Calculated properties

crystal & space group & case & method & result & lab value \\
\hline
CePO$_{4}$ & P2$_{1}$/c & - & PBE & cell length a 6.508 angstrom; b-axis lattice constant 7.106 angstrom; cell length c 8.266 angstrom; angle between the a and c axes 125.77 degrees & b = 7.025 Å (powder X-ray diffraction, on the paper's own axes) \\
LuCo$_{3}$B$_{2}$ & P6/mmm & - & r²SCAN+D3 & cell length a 4.949 angstrom; cell length c 2.922 angstrom & a = 4.959, c = 3.035 Å (298 K) \\
KIO4 & I41/a & - & r2SCAN & electronic contribution to the dielectric constant 2.64 & - \\
CdSiP2 & I-42d & - & r²SCAN+rVV10 & cohesive energy 3.59 eV/atom & - \\
ZnSnSb$_{2}$ & I$\bar{4}$2d & - & r²SCAN+D3 & formation energy per atom -0.08 eV/atom & - \\
cubic NiSe$_{2}$ & - & - & revTPSS & local spin moment on Ni 0.00 μB & - \\
CsTa3O6(SeO3)2 & P-3m1, No. 164 & - & revTPSS & cell length a 5.566 angstrom; cell length c 10.911 angstrom & a = 5.515, c = 10.571 Å (293 K, diffraction) \\
chalcopyrite AgGaS$_{2}$ & I$\bar{4}$2d & - & PBE+D3 & static ε$_{r}$ 9.9 & static permittivity 8.41 (average over crystal directions) \\
Tl$_{3}$AsS$_{4}$ & Pnma & - & r2SCAN & cell length a 9.054 angstrom; b-axis lattice constant 10.962 angstrom; cell length c 9.203 angstrom & a = 8.894, b = 10.855, c = 9.079 Å (diffraction, on the paper's own axes) \\
Sn$_{2}$P$_{2}$Se$_{6}$ & P2$_{1}$/c & after r2SCAN+rVV10 structural relaxation & G₀W₀@PBE & calculated E$_{gap}$ 1.85 eV & band gap 1.73 eV (single crystal) \\
CsInCl3 & I4/m & - & HSE06 & formation energy per atom -1.58 eV/atom & - \\
paraelectric SbSI & Pnma & - & PBE & cell length a 9.100 angstrom; b-axis lattice constant 4.120 angstrom; cell length c 10.993 angstrom & a = 8.49, b = 4.16, c = 10.1 Å (diffraction, on the paper's own axes) \\